TiTcPtAl intermetallic [F4̄3m, No. 216], neutral Ti-on-Al antisite defect, relative to the pure elements, supercell of 32 atoms; MACE-MPA-0 (machine-learned potential); formation energy: 0.28 eV
ordered TiMo₀.₅W₀.₅Ag₃Al₃ [Fmmm, No. 69]; r²SCAN (remark: doubtful: it includes the strain energy of another functional's geometry); energy of mixing from TiMoAg3Al3 and TiWAg3Al3 in the Pmmm structure: -0.304 meV/atom
Co₃Ag₂Cu₃ intermetallic [Cm, No. 8], neutral Co-on-Ag antisite defect (site 2 of 2), relative to the pure elements, supercell of 24 atoms; r²SCAN (remark: doubtful: it includes the strain energy of another functional's geometry); formation energy: -0.56 eV
body-centered cubic sodium, (111) slab, film thickness 4.8 Å; r²SCAN; surface energy: 0.26 J/m2; vs experiment: Na (bcc, Im-3m): mean surface energy 0.273 J/m² (polycrystal, ultrasonic measurement)
cesium gold zinc telluride CsAuZnTe₂ [Cmme, No. 67], Hg substituting for Au, 12.5% Hg doping; AK13; theoretical widest gap near the Fermi level: 0.774 eV; theoretical gap between filled and empty levels: 0.769 eV
yttrium gallium telluride Y₂GaTe [Cmcm, No. 63], (001) slab, film thickness 10.3 Å; HSE; density of states within about 0.2 eV of the Fermi level: 0.542 states/eV per atom
indium copper iron selenide InCuFe₂Se₄ [I4̄2m, No. 121], neutral Fe monovacancy, simulation box of 32 atoms; HSE; theoretical widest gap near the Fermi level: 1.289 eV; theoretical gap between filled and empty levels: 1.289 eV; net spin moment of the cell: 6 μB; largest spin moment on one atom: 3.849 μB
manganese cobalt germanide MnCoGe [P6₃/mmc, No. 194], W substituting for Ge, on 1 of 12 sublattice sites; HSE (remark: doubtful: it includes the strain energy of another functional's geometry); substitution energy: 3.74 eV
scandium platinum zinc silicide Sc₃PtZn₃Si₂ [P6̄2m, No. 189], (101̄0) slab, film thickness 5.6 Å; GGA-PBEsol; surface energy: 1.76 J/m2
SrMg₂InSn intermetallic [I4mm, No. 107], (100) slab, film thickness 4.7 Å; BEEF-vdW; density of states within about 0.2 eV of the Fermi level: 0.560 states/eV per atom
rhodium silver fluoride RhAg₂F₈ [C2/m, No. 12], (100) slab, film thickness 14.5 Å; HSE (remark: doubtful: it includes the strain energy of another functional's geometry); surface energy: 0.34 J/m2
WMoGe2Si2 [P4/mmm], (110) surface, 9.2 Å film; HSE12s+SOC (remark: doubtful: it includes the strain energy of another functional's geometry); surface energy: 2.31 J/m2
Ta2Ru [I4/mmm], (001) surface, 9.7 Å film; vdW-DF2; theoretical band gap: 0.00 eV
WRb₂ClI₂Br₃ [Fmm2, No. 42]; mBEEF; density of states within about 0.4 eV of the Fermi level: 0.846 states/eV per atom
VCo₇ intermetallic [Fm3̄m, No. 225], neutral Co monovacancy (next to 10 Co and 2 V), 32-atom supercell, Co-rich conditions; r²SCAN (remark: doubtful); formation energy: 1.76 eV
Co₂ScBSi [I4mm, No. 107]; PET-OMat-S (machine-learned potential); shear modulus (Hill average): 105.3 GPa; Young's modulus (Hill average): 263.9 GPa; elastic constant C11: 307.0 GPa; elastic constant C12: 122.8 GPa; elastic constant C13: 119.7 GPa; elastic constant C33: 267.7 GPa
ZnCu₂Sr₂O₂S₂ [I4/mmm, No. 139], Cl substituting for S, 10% Cl doping; r²SCAN; theoretical widest gap near the Fermi level: 1.101 eV; theoretical gap between filled and empty levels: 0.000 eV; vs experiment: undoped ZnCu2Sr2O2S2 (I4/mmm): band gap 2.7 eV
MoCo₈ intermetallic [I4/mmm, No. 139]; BEEF-vdW (remark: doubtful); net magnetic moment: 1.03 μB/atom
Mo₃TiSi₂C₆ [P3m1, No. 156], B substituting for C (site 5 of 6), on 1 of 24 sublattice sites; optB88-vdW (remark: doubtful: the cells may differ in a second way, such as a distortion that only some of them made, so their differences needn't come from the stated change); density of states within about 0.4 eV of the Fermi level: 0.423 states/eV per atom
gallium aluminum nitride Ga₆AlN₇ [Cm, No. 8], neutral N self-interstitial, relative to the pure elements, supercell of 28 atoms; GGA-PBEsol; formation energy: 4.41 eV
Fe₃Co₄Al intermetallic [P4/mmm, No. 123], Mn substituting for Co, on 1 of 16 sublattice sites; GGA-PBEsol; density of states within about 0.4 eV of the Fermi level: 0.681 states/eV per atom; spin polarisation near the Fermi level: -31.62 %; net spin moment of the cell: 55.13 μB; largest spin moment on one atom: 2.790 μB
CoAg₃Cu₂ intermetallic [C2/m, No. 12], (110) slab, film thickness 10.3 Å; r²SCAN; net magnetic moment: 0.34 μB/atom
Sc₂Zn intermetallic [I4/mmm, No. 139], (100) slab, film thickness 6.5 Å; GGA-PBEsol; surface energy: 1.44 J/m2
ScBr2I [C2/m]; optPBE-vdW (remark: doubtful: it includes the strain energy of another functional's geometry); formation energy: -1.92 eV/atom
SrAg6F8 [R-3], neutral Ag vacancy, 30-atom cell; r²SCAN; net spin moment of the cell: 1 μB; largest spin moment on one atom: 0.183 μB
Sc₂ZrIn intermetallic [I4/mmm, No. 139], (100) slab, film thickness 13.1 Å; BEEF-vdW; surface energy: 1.40 J/m2
strontium selenite [Pnma, No. 62], (100) slab, film thickness 6.2 Å; TM (remark: doubtful: the run may have ended in a false, metastable or unconverged electronic or spin state); theoretical band gap: 3.59 eV
Ta5In [C2/m], Mo substituting for Ta (site 1 of 3), 1 in 20; GGA-PBEsol; density of states within about 0.4 eV of the Fermi level: 0.848 states/eV per atom
Sc₂GeO₅ [C2/c, No. 15], neutral O monovacancy (site 7 of 8), relative to the pure elements, supercell of 48 atoms; r²SCAN; formation energy: 6.99 eV
V₂PdCu intermetallic [P4/mmm, No. 123]; r²SCAN+rVV10; density of states within about 0.4 eV of the Fermi level: 0.936 states/eV per atom
Sr2Cu3Al6, (10-10) film, about 13 Å thick (on the ordered crystal's own axes), with Ag for the outermost Cu; HSE; theoretical band gap: 0.00 eV
PbZr3O7 [P21/m], N substituting for O (site 6 of 7), 1 in 28; LDA (remark: doubtful: it includes the strain energy of another functional's geometry); substitution energy: 4.89 eV